First-principles data

- nickel oxide (NiO) in Fm-3m, (001) biaxial strain, ε = +1.6%: rigid-ion Morse (force field) (remark: not the ground state) average volume per atom 9.4 Å³ per atom [lab value: unstrained NiO (Fm-3m): volume 9.12 Å³/atom (diffraction)]
- ordered In0.8Ga0.2P in I-4: SevenNet-l3i5+D3(BJ) (machine-learned potential) average volume per atom 24.4 Å³ per atom
- wolframite nickel tungstate: HISS (remark: not the ground state) average volume per atom 10.6 Å³ per atom [lab value: volume 10.65 Å³/atom (diffraction)]
- PbIn2ZnAs4 in I-42m: SG4 average volume per atom 27.2 Å³ per atom
- Mg2Ni3Si in R-3m: DFT (PBEsol) average volume per atom 12.9 Å³ per atom
- Al5Cu4Mn in P4/mmm: SevenNet-0 (machine-learned potential) average volume per atom 13.3 Å³ per atom
- AlLiCu4 in C2/m, under uniaxial strain of +1% in the [001] direction: vdW-DF2 average volume per atom 13.6 Å³ per atom
- TaYS4 in P2/m: r2SCAN+D3(BJ) average volume per atom 22.9 Å³ per atom
- In3AlP2Sb2 in Amm2: r2SCAN meta-GGA average volume per atom 28.7 Å³ per atom
- ordered IrGa0.2Al0.8 in P4/mmm: DFT (PBEsol) average volume per atom 13.4 Å³ per atom
- C3H8ClNO4 in P2_1/c, at a pressure of 3 GPa: rVV10 average volume per atom 8.0 Å³ per atom [lab value: C3H8ClNO4 (P21/c) at ambient pressure: volume 9.71 Å³/atom (293 K, diffraction)]
- WV3Si2C6 in P3m1: BEEF-vdW average volume per atom 11.5 Å³ per atom
- Mo2W5Nb in P4/mmm: DFT (PBEsol) average volume per atom 15.8 Å³ per atom
- PbZrN2 in R-3m: HSE06 hybrid DFT average volume per atom 14.6 Å³ per atom
- Zn2Ru4HfGe in P4/mmm: HSE06 hybrid DFT average volume per atom 14.2 Å³ per atom
- niobium (Nb) in Fd-3m: TM average volume per atom 18.5 Å³ per atom [lab value: Nb (Im-3m): volume 18.56 Å³/atom (diffraction)]
- RuLu2LiO6 in C2/m: DFT (PBEsol) average volume per atom 11.1 Å³ per atom
- AlIn2AgLa in I-4m2: DFT (PBEsol) average volume per atom 23.4 Å³ per atom
- AlZnFe2 in I4/mmm, opposite spins on successive (110) layers: BEEF-vdW average volume per atom 12.8 Å³ per atom
- Ni2Co2RuSi10 in R3m, (0001) biaxial strain, ε = -1.2%: MACE-MPA-0 (machine-learned potential) average volume per atom 13.4 Å³ per atom
- PdAu5Ag4 in Cmmm: DFT (PBEsol) average volume per atom 16.5 Å³ per atom
- magnesium metasilicate post-perovskite, under uniaxial strain of +1.2% in the [100] direction: r2SCAN meta-GGA average volume per atom 8.2 Å³ per atom [lab value: unstrained MgSiO3 (Pbca): volume 10.43 Å³/atom (diffraction)]
- PdVTa in P4mm, at a pressure of 1.5 GPa: DFT (PBEsol) average volume per atom 15.0 Å³ per atom
- RaSb2O6 in P-31m: DFT (PBEsol) average volume per atom 16.3 Å³ per atom
- Si5Ge6C in Pm: GFN1-xTB (tight binding) average volume per atom 21.3 Å³ per atom
- C12H8AuN5O3 in C2, -1.5% biaxial strain in the (001) plane: PET-OMat-S+D3(BJ) (machine-learned potential) average volume per atom 11.1 Å³ per atom
- AlW4Ti5 in P4/mmm: DFT-LDA average volume per atom 15.3 Å³ per atom
- Ni2AgSn6 in C2/m, +0.75% biaxial strain in the (001) plane: PET-MAD-S 1.6 (machine-learned potential) average volume per atom 21.7 Å³ per atom
- K2RbFrCl4 in P2/m: DFT (PBEsol) average volume per atom 34.8 Å³ per atom
- Ni2Mg in Pnma: MACE-MPA-0 (machine-learned potential) average volume per atom 12.8 Å³ per atom [lab value: Ni2Mg (P63/mmc): volume 13.29 Å³/atom (diffraction)]
- C12H18Cd2Cl4N6Te2 in P-1: r2SCAN+D3(BJ) average volume per atom 12.8 Å³ per atom
- Rh3PtAl4 in R-3m: r2SCAN meta-GGA average volume per atom 13.5 Å³ per atom